We ran WC on SrPbTeO6 (P312) (on the lattice of SrSnTeO6) and found that its computed band gap is 2.28 eV.

When tetragonal SrYF5 (P4/mmm) is calculated with r²SCAN, the computed band gap is 7.06 eV.

When cubic MgZnPt6 (Fm-3m) (-1.6% biaxial strain in the (111) plane) is calculated with HISS, the computed band gap is 0.00 eV.

We ran HSE06+D3(BJ) on triclinic C8H6BrN3O2 (P-1) (at 2 GPa) and found that its computed band gap is 3.56 eV.

We ran mBEEF on orthorhombic B4NP2As (Pmm2) and found that its computed band gap is 0.67 eV.

We ran r²SCAN on monoclinic CaBiSe2Br (C2/m) (+1.5% biaxial strain in the (001) plane) and found that its computed band gap is 1.82 eV.

When monoclinic PbVO3 (P21/m) is calculated with B1WC (remark: doubtful), the computed band gap is 2.31 eV.

When orthorhombic Ta2Nb3Hg (Cmmm) is calculated with OFR2, the computed band gap is 0.00 eV.

We ran PBEsol+SOC on rhombohedral LiLa2FeO6 (R-3) (remark: not the ground state) and found that its computed band gap is 0.57 eV.

We ran HLE16 on monoclinic C4HN5 (P21/c) and found that its computed band gap is 4.24 eV.

When triclinic AsSCl (P-1) (on the lattice of AsSBr) is calculated with MN15, the computed band gap is 4.00 eV.

We ran QSGW on Ca2ScTaO6 (Fm-3m) (on the lattice of Ca2ScBiO6) and found that its computed band gap is 6.21 eV.

When monoclinic Hg3Bi2S2Cl8 (C2/m) (+1.6% biaxial strain in the (100) plane) is calculated with r²SCAN+rVV10, the computed band gap is 3.30 eV. In the lab, unstrained Hg3Bi2S2Cl8 (C2/m) shows a band gap of 3.26 eV (optical measurement).

We ran HSE06 on Ag2AlGaS4 (I-42m) and found that its computed band gap is 2.24 eV.

When Ir3Au (I4/mmm) (on the lattice of Ir3Rh) is calculated with rMS-RPBEl, the computed band gap is 0.00 eV.

When Pb3Hg3S4Te2 (P3m1) is calculated with HSE06, the computed band gap is 0.16 eV.

We ran PBEsol on monoclinic AgAu3Pb (C2/c) and found that its computed band gap is 0.00 eV.

When tetragonal Hf5In4Al (P4/mmm) is calculated with HSE06, the computed band gap is 0.00 eV.

When monoclinic C4H7N3Se2 (P21/c) is calculated with DD-RSH-CAM (remark: doubtful: the cells may differ in a second way, such as a distortion that only some of them made, so their differences needn't come from the stated change), the computed band gap is 3.04 eV.

When cubic WCo2Al (Fm-3m) (on the lattice of TaCo2Al) is calculated with PBEsol, the computed band gap is 0.00 eV.

When orthorhombic C2H4S2 (Pna21) is calculated with HSE06+D3(BJ), the computed band gap is 3.09 eV.

When tetragonal LaIr2Ga2 (P4/nmm) is calculated with HSEsol, the computed band gap is 0.00 eV.

When C6H6INO (P21) (at 0.5 GPa) is calculated with rVV10, the computed band gap is 2.97 eV.

When trigonal Nb3TeI7 (P3m1) (+0.8% uniaxial strain along [11-20]) is calculated with r²SCANh, the computed band gap is 1.18 eV.

When hexagonal NbCo2 (P63/mmc) (+1.6% biaxial strain in the (0001) plane) is calculated with PBEsol+SOC, the computed band gap is 0.00 eV. When unstrained NbCo2 (MgCu2 type, Fd-3m) is measured, the band gap is 0 eV (a metal, no gap).

When cubic Hf3N4 (I-43d) (+1.5% biaxial strain in the (110) plane) is calculated with r²SCAN, the computed band gap is 1.31 eV. When unstrained Hf3N4 (cubic Th3P4 type, I-43d) is measured, the band gap is 1.8 eV (nearly direct; spectroscopy combined with theory, soft X-ray spectroscopy).

When trigonal Nb4Mo3Ru2 (P-3m1) is calculated with HSE06, the computed band gap is 0.00 eV.

When tetragonal ZrTaV4 (I-4m2) is calculated with PBEsol+DMFT, the computed band gap is 0.00 eV.

We ran HSE06 on Cu2ZnSiS2Se2 (Fmm2) (at 8 GPa) and found that its computed band gap is 2.38 eV.

When cubic ScSb (scandium monoantimonide) (Pm-3m) is calculated with HSEsol, the computed band gap is 0.00 eV.

We ran HSE06+D3 on monoclinic LiCdI3 (C2/m) (-0.8% uniaxial strain along [100]) and found that its computed band gap is 3.62 eV.

When monoclinic Cu2ZnSnS3Se (Cc) is calculated with v2-sregTM, the computed band gap is 0.00 eV.